optB88-vdW gives RbIF6 (space group R-3m, rhombohedral) (remark: without LO-TO splitting) a maximum zone-center phonon frequency (no LO-TO splitting) of 521 cm-1. r²SCAN gives ZrTiSi (space group I4/mmm) a DOS within ~0.2 eV of E_F of 0.904 states/eV per atom, an ab-plane unscreened plasma frequency of 4.023 eV, a ρ_0λ averaged over transport directions of 10.95 10⁻¹⁶ Ω m², an in-plane ρλ product of 10.68 10⁻¹⁶ Ω m² and a ρλ figure of merit for c-axis transport of 11.53 10⁻¹⁶ Ω m². r²SCAN predicts that chalcopyrite cadmium germanium arsenide (-3% [110] uniaxial strain) has a strain averaged over the two transverse directions of 0.892 %. AM05 predicts that ZnPd5As (space group P4/mmm, tetragonal) has an average volume per atom of 15.1 A^3/atom. LDA gives Mg2CdHgZnTe5 (space group Cm) a ΔE_f of -0.50 eV/atom. GGA-PBEsol gives In2GaP2As (space group I-4m2, tetragonal) (under biaxial strain of -1.5% in the (001) plane) a min. optical phonon freq. at Γ (imag. as negative) of 49.06 cm-1, an isotropic average of the lattice thermal conductivity tensor at room temperature of 17.71 W m-1 K-1, a lattice thermal conductivity perpendicular to the c axis at room temperature of 20.16 W m-1 K-1 and a directionally averaged lattice thermal conductivity at room temperature without isotope scattering of 17.89 W m-1 K-1. HSE06 gives InSn (space group P4/mmm, tetragonal) (pressurized to 4 GPa) a DOS within ~0.2 eV of E_F of 0.424 states/eV per atom and a Fermi velocity averaged over the Fermi surface of 12.55 10⁵ m/s. r²SCAN gives HfW2S2Se4 (space group P3m1, trigonal) (remark: doubtful: it includes the strain energy of another functional's geometry) a ΔE_f of -0.76 eV/atom. PET-OMat-S (machine-learned potential) predicts that CuTiGe (space group I4/mmm) has an average volume per atom of 14.7 A^3/atom. GGA-PBEsol predicts that BaAsF (space group Cmcm, orthorhombic) (under biaxial strain of -2% in the (001) plane) (remark: doubtful) has a DOS within ~0.2 eV of E_F of 0.156 states/eV per atom. LDA predicts that SnSe2 (space group I4/mcm) has an average volume per atom of 24.7 A^3/atom. In experiments on SnSe2 (P-3m1), the volume is 25.64 Å³/atom (diffraction). LDA gives ordered Hf0.5Zr0.5Mo2 (space group F-43m, cubic) (lattice parameters set to HfZrCo4 values) a DOS within ~0.2 eV of E_F of 0.645 states/eV per atom. PET-OMat-S+D3(BJ) (machine-learned potential) predicts that As2Se3 (arsenic triselenide) (space group C2/m, monoclinic) (-1.5% [100] uniaxial strain) (remark: without LO-TO splitting) has a maximum zone-center phonon frequency (no LO-TO splitting) of 246 cm-1. PET-MAD-S 1.6 (machine-learned potential) predicts that FrLi3S2 (space group P-3m1, trigonal) (under biaxial strain of +2% in the (10-10) plane) has an average volume per atom of 34.2 A^3/atom. r²SCAN predicts that MgZr3 (space group I4/mmm, tetragonal) (under biaxial strain of +0.75% in the (001) plane) has a Fermi velocity averaged over the Fermi surface of 2.389 10⁵ m/s, an energy difference ΔE with respect to the unstrained lattice of 1.054 meV/atom and a mean in-plane normal stress in the tension-positive convention of 1.042 GPa. mBEEF gives CaMnRhP2 (space group I-4m2) an average volume per atom of 15.7 A^3/atom.